Simulation summary

PBE gives hexagonal SmNiP in P6$_3$/mmc, No. 194 an a of 3.938 Å and a c-axis length of 15.90 Å.
PBEsol gives trigonal CoAgCuPd in P3m1, No. 156 (+0.8% biaxial strain in the (0001) plane) a perpendicular strain ε$_⊥$ along the (0001) normal of -0.725 %.
Measurements on GaAs (F-43m) at ambient pressure find a volume of 22.59 Å³/atom (diffraction). revPBE predicts that SC16 GaAs in Pa-3 (at 2 GPa) has an atomic volume of 22.1 Å³/atom.
PBE+D3(BJ) predicts that tetragonal InGaN$_2$ in P-4m2, No. 115 (-1% uniaxial strain along [100]) has an atomic volume of 13.6 Å³/atom.
PBE+D3(BJ) gives monoclinic W$_4$S$_5$Se$_3$ in Cm, No. 8 (Cm order with 40% unlike pairs) an atomic volume of 18.3 Å³/atom.
RPBE gives NiSi2 in Fm-3m (+2.4% uniaxial strain along [001]) a DOS near E$_F$ (about ±0.2 eV) of 0.307 states/eV per atom, an average v$_F$ of 6.832 10⁵ m/s, a strain energy of 1.669 meV per atom and a uniaxial tensile stress (negative in compression) of 1.643 GPa.
Experimentally, GeBiSbTe4 (trigonal, R-3m) has a band gap of 0.2 eV. HSE06 predicts that GeBiSbTe4 in R3m, rhombohedral (remark: doubtful: the step to a band edge, which was taken from another method's bands, may not hold here) has a calculated minimum direct band gap of 0.382 eV.
PBE gives trigonal W$_2$C in P-31m, No. 162 (+1.2% biaxial strain in the (10-10) plane) a DOS near E$_F$ (about ±0.2 eV) of 0.586 states/eV per atom.
PET-OMAD-S (machine-learned potential) gives cubic Ga$_3$Li in Pm-3m, No. 221 (-2.4% biaxial strain in the (111) plane, other dimensions held) a lowest optical phonon frequency at Γ (imaginary shown as negative) of 82.01 cm-1.
PBEsol predicts that Co2PdNi in P21/m has an a of 5.137 Å, a lattice parameter b of 2.563 Å, a c-axis length of 7.499 Å, a ρ of 10.10 g cm⁻³, an average nearest-neighbor distance ⟨d$_{NN}$⟩ of 2.466 Å and a cell angle beta (conventional cell) of 109.6 degrees.
r2SCAN+rVV10 gives tetragonal BaPb$_3$Al$_2$Nb$_2$O$_{12}$ in I4mm, No. 107 a formation energy per atom of -2.63 eV atom⁻¹.
PBE gives orthorhombic Nb$_3$N$_5$ in Cmcm, No. 63 (+3.6% uniaxial strain along [100], other dimensions held) a directional harmonic mean hole mass ⟨1/m$_h$*⟩⁻¹ of 0.627 m0, a strain energy of 16.43 meV per atom and a uniaxial tensile stress (negative in compression) of 11.28 GPa.
MACE-MPA-0 (machine-learned potential) predicts that tetragonal Ba$_2$TaSnO$_6$ in P4/mmm, No. 123 has a shear modulus (VRH average) of 63.30 GPa, an isotropic Young's modulus in the Voigt–Reuss–Hill (VRH) scheme of 155.4 GPa, an elastic tensor component C$_{11}$ of 172.1 GPa, an elastic tensor component C$_{12}$ of 48.27 GPa, an elastic tensor component C$_{13}$ of 50.95 GPa and an elastic tensor component C$_{33}$ of 215.0 GPa.
PET-OMat-S (machine-learned potential) gives cubic CeLaCu$_4$ in F-43m, No. 216 a polycrystalline longitudinal sound velocity of 3.443 km s⁻¹, an isotropic aggregate V$_S$ of 1.444 km s⁻¹ and an elastic-constant Debye temperature T$_D$ of 186.0 K.
PBE gives MgAl2 in Fd-3m (-0.75% biaxial strain in the (001) plane) a lowest optical phonon frequency at Γ (imaginary shown as negative) of 113.7 cm-1.
Experimentally, GeSb4Te7 (amorphous) has an optical gap of 0.5 eV (film, optical transmission). rVV10 predicts that hexagonal GeSb$_4$Te$_7$ (remark: doubtful: the gap is so narrow that the bands may be crossed or inverted) has a calculated energy gap of 0.14 eV.
r2SCAN gives CsLiSnN2 in P-4m2 (+1% biaxial strain in the (001) plane, other dimensions held) an electron effective mass m* of 0.23 m0.
PBEsol gives TiNbN2 in P4/mmm (on the lattice of ZrNbN2) (remark: doubtful) an average v$_F$ of 6.757 10⁵ m/s.
PBE+U gives triclinic Mn$_2$FeVO$_6$ in P-1, No. 2 an a of 5.207 Å, a lattice parameter b of 5.374 Å and a c-axis length of 7.477 Å.
PBE0+D3(BJ) gives monoclinic LaScAl$_2$O$_6$ in P2$_1$/c, No. 14 a calculated minimum direct band gap of 5.910 eV.
PBEsol predicts that cubic MnCoSe in F-43m, No. 216 has a formation energy per atom of -0.07 eV atom⁻¹.
rev-vdW-DF2 predicts that tetragonal HgBr in I4/mmm, No. 139 (-0.8% uniaxial strain along [100]) has an electron effective mass m* of 0.32 m0.
PBE predicts that rhombohedral PbCdS$_2$ in R3m, No. 160 (at 4 GPa) has an a of 4.103 Å, a c-axis length of 46.12 Å, a ρ of 5.687 g cm⁻³, an average nearest-neighbor distance ⟨d$_{NN}$⟩ of 2.602 Å, a minimum first-shell distance around Pb of 2.742 Å and a longest Pb–X distance (X = first-shell neighbor) of 2.953 Å.
When BaTiO3 (P4mm) is measured, the band gap is 3.2 eV (undoped). PBE predicts that BaTiO3 in Amm2 (+1% biaxial strain in the (001) plane) has a calculated energy gap of 2.35 eV.